Computed values

ordered CaTe0.5Se0.5 in P4/mmm, no. 123 was studied in PBEsol, where its volume equals 28.4 Å³/atom.
HfSi6C7 in R3m, no. 160 was studied in MACE-MPA-0 (machine-learned potential), where its volume equals 11.4 Å³/atom.
Within r²SCAN, HfTiTa2Si8 in Pm (-3.6% biaxial strain in the (001) plane) is found to have a volume of 14.4 Å³/atom.
Within GFN1-xTB (tight binding), GaB5N5P in P3m1, no. 156 ((0001) biaxial strain, ε = +2.4%) (remark: doubtful: it relaxed to a cell whose proportions differ from the given one's by over 8%) is found to have a volume of 7.9 Å³/atom.
In4SbBi3 in Pmma, no. 51 (Pmma chemical order, 25% hetero-pairs) was studied in PBE, where its volume equals 30.7 Å³/atom.
face-centered cubic Pd was studied in PBEsol, where its volume equals 14.6 Å³/atom. In experiments on it, the volume is 14.75 Å³/atom (diffraction).
InBa2AsO6 in P4/mmm, no. 123 was studied in r²SCAN, where its volume equals 13.7 Å³/atom.
MgBeO2 in P3m1, no. 156 was studied in PBE, where its volume equals 9.6 Å³/atom.